As measured, unstrained GeO2 (rutile, P42/mnm) has a band gap of 4.68 eV (10 K, optical absorption). According to HSE06@PBE, rutile GeO$_{2}$ in P4$_{2}$/mnm ((001) plane strained biaxially by +1%, remaining dimensions unchanged) has a theoretical bandgap of 3.20 eV.

At the DFT-LDA level, SiC in P-6m2 (under uniaxial strain of +2% in the [1-100] direction) shows a lowest zone-center optical phonon frequency (negative if imaginary) of 65.64 cm^-1.

At the PET-MAD-S 1.6 (machine-learned potential) level, NaPb3 in Pm-3m shows an E$_{f}$ of -0.16 eV atom⁻¹.

According to HSE, Ta$_{3}$VO$_{10}$ in Pm (under 5 GPa) has a theoretical bandgap of 3.01 eV.